Computed values

According to PET-OMat-S (machine-learned potential), CGd$_{3}$ in Immm, orthorhombic (remark: without LO-TO splitting) has a highest Γ-point phonon frequency of 325 cm^-1.
According to HSE06 hybrid DFT, Pt$_{5}$Zn in Cmmm, orthorhombic (remark: without LO-TO splitting) has a highest Γ-point phonon frequency of 196 cm^-1.
At the r2SCAN meta-GGA level, lutetium oxysulphide in P$\bar{3}$m1, trigonal (remark: without LO-TO splitting) shows a highest Γ-point phonon frequency of 492 cm^-1.
At the PET-MAD-S 1.6 (machine-learned potential) level, Ag$_{2}$Ca$_{3}$Ga in Cmmm, orthorhombic (remark: without LO-TO splitting) shows a highest Γ-point phonon frequency of 187 cm^-1.
According to vdW-DF-C09, GaSBr in C2/m (remark: without LO-TO splitting) has a highest Γ-point phonon frequency of 357 cm^-1.
At the r2SCAN meta-GGA level, ordered Pt$_{3}$Si$_{0.5}$Ge$_{1.5}$ in C2/m, monoclinic (remark: without LO-TO splitting) shows a highest Γ-point phonon frequency of 266 cm^-1.
According to DFT (PBEsol), Sr2ScSbO6 in I4/m (-0.8% biaxial strain in the (110) plane) (remark: without LO-TO splitting) has a highest Γ-point phonon frequency of 782 cm^-1.
According to GFN1-xTB (tight binding), GaAl2P2As in I-4m2 (remark: without LO-TO splitting) has a highest Γ-point phonon frequency of 400 cm^-1.
According to DFT (PBEsol), VCoSi in F-43m (remark: without LO-TO splitting) has a highest Γ-point phonon frequency of 374 cm^-1.
According to DFT (PBEsol), N$_{2}$Si in Pa$\bar{3}$, cubic (-2% uniaxial strain along [111]) (remark: without LO-TO splitting) has a highest Γ-point phonon frequency of 1056 cm^-1.
At the MACE-MPA-0 (machine-learned potential) level, Ag$_{3}$Ba$_{2}$LiY$_{2}$ in I4mm, tetragonal (-1.5% uniaxial strain along [001], other dimensions held) (remark: without LO-TO splitting) shows a highest Γ-point phonon frequency of 280 cm^-1.
According to PET-MAD-S 1.6+D3(BJ) (machine-learned potential), AtBr$_{3}$ in Cmc2$_{1}$, orthorhombic (on the lattice of AtCl3) (remark: without LO-TO splitting) has a highest Γ-point phonon frequency of 216 cm^-1.
According to HSE06 hybrid DFT, Cu$_{3}$In$_{3}$Se$_{8}$Si in P$\bar{4}$, tetragonal (on the lattice of Cu3Ga3SiSe8) (remark: without LO-TO splitting) has a highest Γ-point phonon frequency of 459 cm^-1.
At the r2SCAN+rVV10 level, 1T-molybdenum(IV) telluride in P$\bar{3}$m1, trigonal (on the lattice of VTe2) (remark: without LO-TO splitting) shows a highest Γ-point phonon frequency of 245 cm^-1. As measured, unstrained MoTe2 (P63/mmc) has a highest zone-centre phonon of 290 cm⁻¹ (micro-Raman).
According to PET-OMat-S (machine-learned potential), CuNbTi in P4/nmm, tetragonal (remark: without LO-TO splitting) has a highest Γ-point phonon frequency of 255 cm^-1.
According to HSE06 hybrid DFT, S$_{2}$Se$_{3}$Sr$_{6}$Te in C2/m, monoclinic (remark: without LO-TO splitting) has a highest Γ-point phonon frequency of 204 cm^-1.
At the r2SCAN meta-GGA level, SiSe2 in Fdd2 (remark: without LO-TO splitting) shows a highest Γ-point phonon frequency of 493 cm^-1. Measurements on SiSe2 (bulk chain structure of edge-sharing tetrahedra, Ibam) find a highest zone-centre phonon of 515 cm⁻¹ (Raman).
According to HISS, cubic calcium titanium trioxide (remark: without LO-TO splitting) has a highest Γ-point phonon frequency of 606 cm^-1.
At the MACE-MPA-0 (machine-learned potential) level, FeLu$_{2}$O$_{6}$Zn in R$\bar{3}$, rhombohedral (remark: without LO-TO splitting) shows a highest Γ-point phonon frequency of 503 cm^-1.
At the r2SCAN meta-GGA level, Ca$_{2}$CdS$_{3}$ in Immm, orthorhombic (remark: without LO-TO splitting) shows a highest Γ-point phonon frequency of 423 cm^-1.
According to DFT (PBEsol), BLaNTi in P4/nmm, tetragonal (remark: without LO-TO splitting) has a highest Γ-point phonon frequency of 1065 cm^-1.
According to PET-OMAD-S (machine-learned potential), CaSe$_{2}$Sn in R$\bar{3}$m, rhombohedral (remark: without LO-TO splitting) has a highest Γ-point phonon frequency of 202 cm^-1.
According to DFT (PBEsol), Cd3ZnS4 in R3m (remark: without LO-TO splitting) has a highest Γ-point phonon frequency of 324 cm^-1.
According to DFT (PBEsol), Bi$_{4}$Ga$_{4}$HgTe in R3m, rhombohedral (on the lattice of HgGa4Sb4Te) (remark: without LO-TO splitting) has a highest Γ-point phonon frequency of 216 cm^-1.
At the r2SCAN meta-GGA level, As$_{4}$Cd$_{2}$GeSi in I$\bar{4}$, tetragonal (at 1.5 GPa) (remark: without LO-TO splitting) shows a highest Γ-point phonon frequency of 387 cm^-1.
At the EAM (force field) level, Al$_{9}$Mo$_{2}$Ti in Fmmm, orthorhombic (remark: doubtful: it relaxed to a cell whose proportions differ from the given one's by over 8%; without LO-TO splitting) shows a highest Γ-point phonon frequency of 287 cm^-1.
At the r2SCAN meta-GGA level, B3 magnesium telluride (+1.6% biaxial strain in the (001) plane) (remark: without LO-TO splitting) shows a highest Γ-point phonon frequency of 236 cm^-1. As measured, unstrained MgTe (phase not stated) has a zone-centre TO phonon of 235 cm⁻¹ (300 K, Raman spectroscopy).
At the r2SCAN meta-GGA level, Cd2SeTe in Pmm2 (remark: without LO-TO splitting) shows a highest Γ-point phonon frequency of 183 cm^-1.
At the MACE-MPA-0 (machine-learned potential) level, C$_{2}$NV$_{3}$ in Immm, orthorhombic (+1% biaxial strain in the (001) plane) (remark: without LO-TO splitting) shows a highest Γ-point phonon frequency of 669 cm^-1.
According to HSE06 hybrid DFT, Ge5Si3 in R3m (+2.4% uniaxial strain along [11-20]) (remark: without LO-TO splitting) has a highest Γ-point phonon frequency of 414 cm^-1.
At the HSE06 hybrid DFT level, L12 AgPt$_{3}$ (+2% uniaxial strain along [110]) (remark: without LO-TO splitting) shows a highest Γ-point phonon frequency of 203 cm^-1.
At the PET-OMat-S (machine-learned potential) level, CoPt$_{2}$Sn in P4/mmm, tetragonal (remark: not the ground state; without LO-TO splitting) shows a highest Γ-point phonon frequency of 191 cm^-1.